Computed values

MgZn3S2Te2 (P3m1); r2SCAN; effective mass of electrons 0.18 m_e
Ta3Nb2C5 (C2/m), -2.4% biaxial strain in the (001) plane; PET-OMat-S (machine-learned potential); strain energy 26.12 meV per atom; mean biaxial stress (tension positive) -15.94 GPa
Cu2GaAlO4 (C2/m); r2SCAN (remark: doubtful); direction-averaged hole mass m$_h$ (harmonic mean) 2.343 m_e
PdSb2S6 (C2/m); rev-vdW-DF2; lattice constant a 10.56 angstrom; cell parameter along the b axis 3.825 angstrom; lattice parameter c 9.892 angstrom; theoretical density 4.635 g cm⁻³; ⟨d$_{NN}$⟩ 2.389 angstrom; β angle of the conventional unit cell 103.5 degrees
Ba2TiSnO6 (P4/mmm), -2.4% biaxial strain in the (100) plane; PBEsol; strain energy 17.98 meV per atom; mean biaxial stress (tension positive) -9.166 GPa
InGaAsP (R3m, no. 160); PBE; volume 25.1 Å³/atom
In$_2$GaAlSe$_6$ (P$\bar{6}$m2, no. 187); LDA; formation energy from the elements -0.47 eV atom⁻¹
AlB$_3$N$_3$P (Pmm2, no. 25); PBE+D2 (remark: doubtful: it includes the strain energy of another functional's geometry); formation energy from the elements -0.19 eV atom⁻¹
Ba$_2$ZrSnO$_6$ (P4/mmm, no. 123), +2.4% (001) biaxial strain, out-of-plane dimension fixed; PBE; mean biaxial stress (tension positive) 7.171 GPa
cubic Cs$_2$AgSbCl$_6$; PBEsol+D3(BJ); theoretical energy gap 1.02 eV
Cu$_2$TlInSe$_4$ (I$\bar{4}$, no. 82); PET-OMAD-S (machine-learned potential) (remark: without LO-TO splitting); highest phonon wavenumber at q = 0 (without LO–TO splitting) 201 cm⁻¹
β-quartz SiO$_2$; Tersoff (force field); energy difference ΔE with respect to the Ima2 phase 8.83 meV per atom
RbZn4As3 (P4/mmm), -0.8% uniaxial strain along [110]; CHGNet 0.3.0+D3(BJ) (machine-learned potential); volume 21.5 Å³/atom [experimental value: unstrained RbZn4As3 (P4/mmm): volume 22.52 Å³/atom (200 K, diffraction)]
SnScSbTe4, sheet; PBE; ⟨d$_{NN}$⟩ 3.017 angstrom; out-of-plane distance between the outermost atoms 10.88 angstrom; lattice constant a 4.320 angstrom; mean Sc-site bond distance (CN = 6) 2.990 angstrom
Ga$_2$AlP$_2$As (P3m1, no. 156); GFN1-xTB (tight binding); bulk modulus K 65 GPa
PbSnI$_6$ (R3, no. 146); PET-OMat-S+D3(BJ) (machine-learned potential); volume 40.9 Å³/atom
VO$_2$ (Pnma, no. 62); PBEsol; volume 15.6 Å³/atom [experimental value: VO2 (P21/c): volume 9.84 Å³/atom (diffraction)]
ScCu$_2$GaO$_4$ (P$\bar{3}$m1, no. 164); PBE (remark: without LO-TO splitting); highest phonon wavenumber at q = 0 (without LO–TO splitting) 713 cm⁻¹
CaCr$_4$S$_8$ (R$\bar{3}$m, no. 166), FM ordering; r2SCAN; highest spin moment of any atom 2.832 μB
chalcopyrite CdSiAs$_2$, +4.5% equibiaxial strain in (001); PBE; lowest q = 0 optical phonon frequency ν$_{opt}$ (minus sign if imaginary) 47.47 cm⁻¹
SnSiGe$_2$ (P31m, no. 157), +3% equibiaxial strain in (0001); GFN1-xTB (tight binding); volume 26.7 Å³/atom
CrI2 (P21); PBE+D3(BJ); volume 31.3 Å³/atom [experimental value: CrI2 (Cmc21): volume 33.43 Å³/atom (diffraction)]
Zn$_3$S$_2$Se (P3m1, no. 156); HSE06@PBE; theoretical E$_g$ (direct) 2.594 eV
α-CaAlF$_5$, shear strain of +3% between the [001] and [010] directions; PBE; strain energy 2.055 meV per atom; shearing stress 1.614 GPa